First-principles data

We ran r²SCANh on HfTi7(CO3)16 (#2) and found that its formation energy per atom is -2.01 eV/atom.
We ran r²SCAN+rVV10 on Y4Al2O (#139) and found that its G-modulus is 41 GPa and its tensile modulus is 104 GPa.
We ran r²SCAN+rVV10 on a neutral missing Se atom in Cd3ZnSe4 (#215) and found that its net magnetic moment of the vacancy supercell relative to the pristine supercell is 0.00 Bohr magnetons.
When Sr2MgAg2 (#15) is calculated with r²SCAN, quasi-harmonic to first order, the α_V/3 at 300 K (r2SCAN) is 20.3 ppm/°C, the Grüneisen γ (300 K, r²SCAN) is 1.42 and the isochoric temperature derivative of pressure at 300 K from r2SCAN is 1.98 MPa/K.
When Ba3Cr2O8 (#166) is calculated with r²SCAN, the bulk modulus K is 79 GPa.
We ran r²SCAN on Sr4PtO6 (R-3c) and found that its ρ is 6.52 g/cm^3, its energy above the convex hull of competing phases is -83 meV atom⁻¹ and its E_coh is 5.21 eV/atom.
We ran PBEsol+U+V (U and V by linear response) on Li4Ni3Mn3W2O16 (#8) (element: Mn) and found that its fundamental gap from Hubbard-corrected PBEsol (PBEsol+U+V) is 1.36 eV.
We ran the study of a defect (r²SCAN, against HSE06's band edges) on Si on P's site in Ga7AlP8 (F-43m) and found that its defect formation energy at mid-gap under the most favorable growth conditions is 0.48 eV.
When La4Pt3Te (#194) is calculated with r²SCAN, the computed bandgap is 0.00 eV.
When the (105) surface of Sc3Se2S (Immm) is calculated with r²SCAN, the WF is 2.91 eV.
When NpRh2Cu (#123) is calculated with r²SCAN, the cell volume per atom is 15.9 Å³/atom.
When Cu2MgSiTe3S (0 1 0) (#8) is calculated with RPBE, the DFT-RPBE adsorption energy E_ads of H is 0.60 eV.
In the lab, PbWO4 (P21/c) shows an optical gap of 3.75 eV (6 K, exciton band from reflectance with Kramers-Kronig analysis). When raspite-type PbWO4 is calculated with DD-r²SCANH with spin-orbit coupling, the computed bandgap is 4.44 eV.
We ran r²SCAN on Bi17In6AlO36 (2 -1 0) (#1) and found that its E_surf is 0.37 J/m2.
We ran r²SCAN on interstitial Co in Sc4ZrN5 (Immm) and found that its binding energy E_b of one inserted Co atom is -5.89 eV, its ΔV on adding one Co atom is 14.9 Å³ and its net cell magnetic moment change ΔM for one added Co atom is 0.00 Bohr magnetons.
We ran r²SCAN on the (111) surface of chalcopyrite CuGaSe2 (I-42d) (remark: may be polar) and found that its E_surf is 0.59 J/m2.
When NaGeSbO5 (C2/c) is calculated with HSE06, the computed E_g (direct) is 4.23 eV and the computed SOC-corrected band gap is 4.24 eV.
We ran r²SCAN on TaMoB (1 1 0) (#127) and found that its E_surf is 3.48 J/m2.
When ZrNb5C5 (0 1 0) (#12) is calculated with r²SCAN (remark: on (010), next to Nb), the r2SCAN activation energy for dissociation of adsorbed NH3 is 1.08 eV, the activation barrier E_a for dissociative adsorption of NH3(g) calculated with the r2SCAN functional is 0.11 eV, the energy of dissociatively adsorbed NH3 with adjacent fragments, using the r²SCAN functional is -1.62 eV and the E_TS(NH3 dissociation, r²SCAN) is 0.114 eV.
We ran band alignment in G0W0 (on r²SCAN's bands) on In3AsO7 (0 1 1) (#63) (remark: the crystal distorts in a learned potential) and found that its IP (G0W0) is 8.56 eV and its G0W0 electron affinity of the most stable surface is 5.66 eV.
We ran r²SCAN on Sc4ZrNi2Bi (#140) and found that its G-modulus is 31 GPa and its tensile modulus is 81 GPa.
Measurements on MnTiO3 (R3c) find a density of 4.68 g/cm³ (LiNbO3 structure (MnTiO3-II)). When MnTiO3 (#161) is calculated with r²SCAN+U, the ρ is 4.65 g/cm^3 and the energy above the convex hull of competing phases is 37 meV atom⁻¹.
We ran PET-MAD, on structures that it relaxed and DFT didn't on Mn2Co4GaGe (11-20) (#166) (remark: on (11−20), next to Co, Ga and Mn) and found that its E_ads(dissociated N2, adjacent fragments, MLIP//MLIP) is -1.54 eV.
When Yb2Au3Sn2 (#166) is calculated with r²SCAN+rVV10, the Wulff shape elongation is 1, the flatness of the crystal's equilibrium form is 1.08, the area fraction of the dominant facet family in the Wulff shape is 34 %, the surface energy weighted by Wulff facet area fractions is 1.126 J/m2, the formation energy of a 5-nanometer particle is -0.568 eV/atom and the degree of sphericity of the equilibrium crystal habit is 0.96.
When BaSr2RhO5 (#71) is calculated with r²SCAN, the ρ is 6.06 g/cm^3, the energy above the convex hull of competing phases is -1 meV atom⁻¹ and the E_coh is 5.19 eV/atom.
We ran r²SCAN on LaRhTeO6 (P-31c) and found that its cell volume per atom is 13.7 Å³/atom.
We ran r²SCAN+rVV10 on Ba2AgO2Br2 (I4/mmm) and found that its ρ is 6.03 g/cm^3, its energy above the convex hull of competing phases is -43 meV atom⁻¹, its E_coh is 4.44 eV/atom and its density of states at the Fermi level is 0.10 per eV per atom.
When U2Ni21B6 (1 1 1) (#225) is calculated with RPBE, the DFT-RPBE adsorption energy E_ads of H is -0.53 eV.
We ran r²SCAN on RuRh2 (0 0 1) (#139) and found that its WF is 4.79 eV.
We ran r²SCAN on Ti4Ga3Ge5 (#119) and found that its net magnetization is 0.00 μB per atom.
When the (20-1) surface of Y3RhGa3 (C2/m) is calculated with RPBE (remark: on (20−1), next to Ga and Y), the activation barrier E_a for N2(ads) dissociation calculated with the RPBE functional is 0.89 eV, the dissociative adsorption barrier of gas-phase N2 (RPBE) is 0.20 eV, the RPBE energy of N2 fragments coadsorbed on neighboring sites is -2.14 eV and the N2 dissociation TS energy (RPBE) is 0.204 eV.
When Cu2HgSnTe2Se2 (#5) is calculated with HSE06, the computed bandgap is 0.36 eV.